Calculated properties

With HSE, we obtain for Na_Ca (20-fold site) in monoclinic Ca3Pd2Au7 (C2/m, #12) (substitution level 1/9) a D(E) averaged from about 0.4 eV below to about 0.4 eV above EF of 0.288 states/eV per atom. With WC, we obtain for orthorhombic CaGa2Al(001) surface (Pnma, #62) (5.6-Å-thick slab) an E_vac − EF of 3.46 eV. Calculations on the (110) surface of NbCu2Zn3 (P4/mmm) (6.0 Å film) with r²SCAN yield an E_vac − EF of 4.50 eV. With r²SCAN, we obtain for Sn_W (site 1 of 2) in monoclinic WO3 (P21/c, #14) (substitution level 1/8) (remark: doubtful: the k-mesh, or the interpolation on it, may be too coarse) a cell spin magnetic moment of 2 μB and a max. atomic spin moment ms of 0.209 μB. Calculations on Sn_P in trigonal InGaPSb (P3m1, #156) (substitution level 1/9) with r²SCAN yield a ΔE_sub of 1.50 eV. Calculations on hexagonal Mg2RhAl3(10-10) surface (P63/mmc, #194) (9.1-Å-thick slab) with GGA-PBEsol yield a specific surface energy of 1.05 J/m^2. With rVV10, we obtain for a nanosheet of rhombohedral HfSeHBr (R3m, #160) (1-layer-thick film) (remark: doubtful) an electron affinity χ of 4.10 eV. With PET-OMat-S (machine-learned potential), we obtain for neutral Al_Sb (site 4 of 4) in orthorhombic In6AlSb7 (Imm2, #44) (pure-element reservoirs, 28-atom supercell) a formation enthalpy of 1.76 eV. With r²SCAN, we obtain for neutral Mg_Au (site 1 of 4) in tetragonal Mg2MnAu9 (P4/mmm, #123) (24-atom supercell) an average outward displacement of the defect's nearest neighbors of -0.028 angstrom and a maximum host-atom displacement of 0.049 angstrom. With vdW-DF-cx, we obtain for the (11-20) surface of SrTiSn3 (P63/mmc) (13.8 Å film) (remark: doubtful: it includes the strain energy of another functional's geometry) a specific surface energy of 1.13 J/m^2. With r²SCAN, we obtain for the (110) surface of Pt3AgGa2 (P4/mmm) (8.1 Å film) a mean nearest-neighbour distance of 2.572 angstrom, a vertical distance between the film's topmost and bottommost nuclei of 6.790 angstrom and a shortest interatomic contact of 2.437 angstrom. With HSE, we obtain for In_Co in monoclinic La2CoPtO6 (P21/c, #14) (substitution level 1/4) a cell spin magnetic moment of 8 μB and a max. atomic spin moment ms of 2.664 μB. With HSE03, we obtain for Zr_U in hexagonal UReB3 (P63/mmc, #194) (substitution level 1/12) a D(E) averaged from about 0.4 eV below to about 0.4 eV above EF of 0.369 states/eV per atom. Calculations on the (100) surface of Rh5Ge2Si (Pbam) (13.4 Å film) with GGA-PBEsol yield an E_vac − EF of 4.59 eV. With r²SCAN, we obtain for orthorhombic TiW2NbO8 (Cmm2, #35) a unit cell dimension a of 6.750 angstrom, a b lattice parameter of 6.874 angstrom, a lattice parameter c of 5.759 angstrom, a density of 7.910 g/cm3, a mean nearest-neighbour distance of 1.953 angstrom and a shortest interatomic contact of 1.914 angstrom. Calculations on rhombohedral Fe6MnCo2 (R-3, #148) with MEAM (force field) yield a bulk modulus of 181 GPa. With r²SCAN, we obtain for tetragonal Hf2Ni (I4/mcm, #140) a volume per atom of 17.7 Å³ per atom. When Hf2Ni (I4/mcm) is measured, the volume is 17.95 Å³/atom (diffraction). Calculations on hexagonal TiAl2 (P63/mmc, #194) with r2SCAN+rVV10 yield a volume per atom of 15.7 Å³ per atom. When TiAl2 (Cmmm) is measured, the volume is 16.09 Å³/atom (diffraction). Calculations on trigonal FeCo3Pd2(10-10) surface (P-3m1, #164) (6.8-Å-thick slab) with r²SCAN yield a D(E) averaged from about 0.2 eV below to about 0.2 eV above EF of 0.709 states/eV per atom, a DOS spin polarization near EF of -65.02 % and a max. atomic spin moment ms of 3.013 μB. With MS-PBEl, we obtain for the (10-10) surface of Sc2C (P-3m1) (5.7 Å film) (remark: doubtful: it includes the strain energy of another functional's geometry) a specific surface energy of 1.56 J/m^2. Calculations on the (110) surface of TiSiC2 (Pmc21) (11.4 Å film) with GGA-PBEsol yield a calculated minimum direct band gap of 0.738 eV. Calculations on the (100) surface of Fr2MoOCl5 (I4mm) (7.3 Å film) with GGA-PBEsol yield a net magnetization of 0.11 μB/atom. Calculations on tetragonal Ta4IrCo(101) surface (P4/mcc, #124) (9.8-Å-thick slab) with HSE yield a calculated bandgap of 0.00 eV. With r²SCAN, we obtain for monoclinic Sc4AsSb2Bi (P2/m, #10) a unit cell dimension a of 7.119 angstrom, a b lattice parameter of 4.099 angstrom and a lattice parameter c of 7.143 angstrom. With MS0, we obtain for orthorhombic Y2FeIr4P3 (C222, #21) a D(E) averaged from about 0.4 eV below to about 0.4 eV above EF of 0.306 states/eV per atom, a DOS spin polarization near EF of 15.70 % and a max. atomic spin moment ms of 2.382 μB. With GGA-PBEsol, we obtain for the (001) surface of LaZnGa3 (P21/m) (5.7 Å film) a mean nearest-neighbour distance of 2.559 angstrom, a vertical distance between the film's topmost and bottommost nuclei of 3.832 angstrom and a shortest interatomic contact of 2.399 angstrom. Calculations on neutral Ge_Br (5-fold site) in monoclinic Ba4GeBr4 (C2/m, #12) (27-atom supercell) with HSE (remark: doubtful: the moment doesn't fit the electron count, so bands are partly filled on this k-mesh) yield a calculated electronic gap between occupied and empty levels of 0.000 eV, a cell spin magnetic moment of 2 μB and a max. atomic spin moment ms of 0.996 μB. Calculations on a nanosheet of NiS2 with r2SCAN+rVV10 yield an electron affinity χ of 4.35 eV. With optB86b-vdW, we obtain for Pb substituting for Ge in Zr4Co7Ge6 (Im-3m) (1 in 12) (remark: doubtful: it includes the strain energy of another functional's geometry) a ΔE_sub of 2.16 eV. With BEEF-vdW, we obtain for Ta5Ti2C7 (R-3m) a D(E) averaged from about 0.4 eV below to about 0.4 eV above EF of 0.305 states/eV per atom. Calculations on tetragonal Cs2GeF2Cl4(100) surface (I4/mmm, #139) (14.0-Å-thick slab) with optPBE-vdW yield an ionization potential of 6.89 eV. With MACE-MPA-0 (machine-learned potential), we obtain for vanadium replacing Mo in a sheet of WMoS4 (substitution level 1/6) a ΔE_sub of -0.03 eV.